DFT results

## Ba3Mg2Hf3Sb10 (space group Amm2)
AM05 results
near-Fermi-level density of states (DOS, window half-width ≈ 0.4 eV): 0.557 states/eV per atom

## Li<sub>2</sub>CoCl<sub>4</sub> (space group Cmmm)
PET-OMat-S (machine-learned potential) results
remark: without LO-TO splitting
top zone-centre optical mode: 330 cm-1

## lanthanum scandate (space group P3m1)
PBEsol results
remark: doubtful: the cell is unstable against strain in DFT
elastic tensor component C<sub>11</sub>: 202.2 GPa
elastic tensor component C<sub>12</sub>: 157.7 GPa
elastic tensor component C<sub>13</sub>: 83.67 GPa
elastic tensor component C<sub>33</sub>: 142.2 GPa
elastic tensor component C<sub>44</sub>: 66.85 GPa

## NaInS2 (space group R-3m), -1.2% biaxial strain in the (0001) plane
PET-OMat-S+D3(BJ) (machine-learned potential) results
average volume per atom: 20.2 Å^3/atom
experiment: unstrained NaInS2 (R-3m): volume = 20.76 Å³/atom (diffraction)